First-principles data

## Ga4NAs2Sb [I-42m], at p = 1.5 GPa
PBEsol results
computed band gap: 0.36 eV

## MgNbCu4 [F-43m]
r2SCAN results
heat of formation: 0.08 eV atom⁻¹

## W3Mo3SnGe [R3]
r2SCAN results
density ρ: 13.46 g cm⁻³
mean nearest-neighbor separation: 2.549 Å
lattice constant a: 7.110 Å
c-axis length: 8.713 Å
average W-site bond length (14 nearest neighbors): 2.921 Å

## Rb2AuCl [Cmcm], -2.4% [010] uniaxial strain
HSE06 results
lattice constant a: 4.810 Å
unit cell dimension b: 25.69 Å
c-axis length: 4.860 Å
density ρ: 4.462 g cm⁻³
mean nearest-neighbor separation: 3.155 Å
shortest Au nearest-neighbour distance: 3.013 Å

## HfTi2C3 [P-3m1]
PBEsol results
bulk modulus: 200 GPa

## TaNi2 [P6/mmm], cell parameters taken from MoNi2
rMS-RPBEl results
net magnetic moment μ: 0.00 μ_B/atom

## Rb2CdO2 [I4/mmm]
HSE06+BSE results
exciton binding energy (lowest direct state): 1.330 eV
lowest bright exciton energy: 2.329 eV

## LuScSe2 [P4/mmm]
PBEsol results
bulk modulus: 92 GPa

## TiV3Rh2Pt2 [Fmmm]
r2SCAN results
density ρ: 11.82 g cm⁻³
mean nearest-neighbor separation: 2.693 Å
lattice constant a: 7.518 Å
unit cell dimension b: 7.713 Å
c-axis length: 7.722 Å
average distance from V to its 12 nearest neighbors: 2.705 Å

## B1 scandium phosphide
LDA results
ω_max(Γ) of the simulation cell: 341.9 cm^-1

## TaPt6Sn [P4/mmm]
PBEsol results
bulk modulus: 246 GPa

## Cd5Sn3Se8 [R-3m], (0001) biaxial strain, ε∥ = +3%, ε⊥ = 0
r2SCAN results
remark: without LO-TO splitting
highest phonon wavenumber at q = 0 (without LO–TO splitting): 143 cm^-1

## VGe2 [I4/mmm], +5.4% shear strain between [001] and [110]
HSE06 results
electronic density of states near the Fermi level (within about 0.2 eV): 0.329 states/eV per atom
Fermi-surface average of vF: 6.283 10⁵ m/s
E(ε) − E(0): 20.87 meV/atom
tangential stress: 8.748 GPa

## Mo2Pd5Ir [Amm2], +1.12% shear strain between [100] and [001]
PBEsol results
wavenumber of the lowest-lying optical phonon at the Brillouin zone centre (negative if imaginary): 80.49 cm^-1

## Ge4Se2STe [Cmmm]
PBEsol results
heat of formation: -0.20 eV atom⁻¹

## LaCd [R-3m]
PET-MAD-S 1.6 (machine-learned potential) results
V/N: 30.1 Å³ per atom
experimental value: LaCd (Pm-3m): volume 29.89 Å³/atom (diffraction)

## KLiNb2O6 [R3]
AM05 results
remark: doubtful: the cell and its end members may not have kept one structure
mixing energy relative to LiNbO3 and KNbO3 in the R3c structure: 44.51 meV/atom

## HfTiNbAu [P4mm]
PET-OMat-S (machine-learned potential) results
heat of formation: -0.29 eV atom⁻¹

## LaTiC [Pmmn], cell parameters taken from LaScC
HSE06 results
computed band gap: 0.00 eV

## cubic spinel germanium nitride, -2% [001] uniaxial strain
PET-OMAD-S (machine-learned potential) results
wavenumber of the lowest-lying optical phonon at the Brillouin zone centre (negative if imaginary): 139.1 cm^-1

## Zr3Se3S2Te [P1]
r²SCAN+rVV10 results
heat of formation: -1.58 eV atom⁻¹

## iron(II) oxide [Cmc21], cell parameters taken from CoO
LDA results
electronic density of states near the Fermi level (within about 0.4 eV): 1.185 states/eV per atom
highest spin magnetic moment among all atomic sites: 3.510 μ_B
experimental value: FeO (Fm-3m): ordered moment 4.03 μB (for Fe, for the composition Fe₀.₉₉O, at 8 K, by neutron diffraction, on a powder)

## In3Al2P3As2 [Imm2], (001) in-plane biaxial strain of +2%
HSE06 results
remark: without LO-TO splitting
highest phonon wavenumber at q = 0 (without LO–TO splitting): 406 cm^-1

## V8CrW3 [C2/m]
r2SCAN results
V/N: 13.8 Å³ per atom